Calculated properties

Calculations on GaAl<sub>2</sub>N<sub>3</sub> [P3m1] ((0001) plane strained biaxially by +1%) with PBE yield a volume of 11.2 Å³/atom.

With PET-OMat-S (machine-learned potential), we obtain for HfVO<sub>4</sub> [I-4m2] ((001) plane strained biaxially by -1%) a volume of 12.7 Å³/atom.

Calculations on Sr<sub>2</sub>OCl<sub>2</sub> [Cmmm] (under 6 GPa) with PBE yield a volume of 21.8 Å³/atom.

With PET-OMat-S (machine-learned potential), we obtain for InGaAsSb [Pmm2] a volume of 29.9 Å³/atom.

With PBE, we obtain for TaSi<sub>2</sub> [Fddd] a volume of 14.8 Å³/atom. As measured, TaSi2 (P6422) has a volume of 14.47 Å³/atom (diffraction).

With MACE-MPA-0 (machine-learned potential), we obtain for PdNiSi<sub>2</sub> [P2<sub>1</sub>/m] a volume of 13.4 Å³/atom.

With LDA, we obtain for YSi2 [P6/mmm] a volume of 18.2 Å³/atom. As measured, YSi2 (P6/mmm) has a volume of 17.71 Å³/atom (diffraction).

Calculations on Ti<sub>2</sub>Nb<sub>3</sub>CrN<sub>6</sub> [P3m1] with PBEsol yield a volume of 9.7 Å³/atom.

Calculations on CoAg [P-6m2] (-1.2% uniaxial strain along [11-20]) with EAM (force field) yield a volume of 14.2 Å³/atom.

Calculations on CoCu<sub>2</sub> [P-3m1] with EAM (force field) yield a volume of 11.6 Å³/atom.

Calculations on Pb<sub>3</sub>HfTi<sub>2</sub>O<sub>9</sub> [P4mm] with PBE yield a volume of 14.1 Å³/atom.

With MACE-MPA-0 (machine-learned potential), we obtain for Ta<sub>2</sub>O<sub>5</sub> [I4/mmm] a volume of 19.0 Å³/atom. In experiments on Ta2O5 (Pmmm), the volume is 12.73 Å³/atom (diffraction).

With PBE+D3(BJ), we obtain for TaWSSe3 [Pm] (+1.5% uniaxial strain along [100]) a volume of 20.2 Å³/atom.

Calculations on Co<sub>2</sub>GaAl [P4/mmm] with PET-MAD-S 1.6 (machine-learned potential) yield a volume of 11.4 Å³/atom.

With CHGNet 0.3.0 (machine-learned potential), we obtain for AlGaPAs [Pmc2<sub>1</sub>] (under 1.5 GPa) a volume of 21.5 Å³/atom.

Calculations on ZrTaC<sub>2</sub> [P4/mmm] with PBE yield a volume of 11.9 Å³/atom.

Calculations on Ruddlesden–Popper Sr3V2O7 [I4/mmm] with PBEsol yield a volume of 12.1 Å³/atom.

With PBEsol, we obtain for SnTiO4 [P63] a volume of 24.8 Å³/atom.

Calculations on Ni<sub>3</sub>Sn<sub>2</sub>In<sub>2</sub> [C2/m] with PET-OMat-S (machine-learned potential) yield a volume of 18.2 Å³/atom.

Calculations on Al<sub>3</sub>PAs<sub>2</sub> [Cmc2<sub>1</sub>] with GFN1-xTB (tight binding) yield a volume of 21.5 Å³/atom.

Calculations on SnPbSeTe [P4/mmm] ([001] axis strained uniaxially by +1.5%) with PET-OMAD-S (machine-learned potential) yield a volume of 30.5 Å³/atom.

With rSCAN, we obtain for GaAl2PAs2 [P3m1] a volume of 22.1 Å³/atom.

With PBE, we obtain for Li<sub>2</sub>TaNbO<sub>6</sub> [R3] ((0001) plane strained biaxially by +3.6%) a volume of 11.4 Å³/atom.

Calculations on GeSi<sub>3</sub> [P-4m2] ((100) plane strained biaxially by +1.5%) with Tersoff (force field) yield a volume of 21.1 Å³/atom.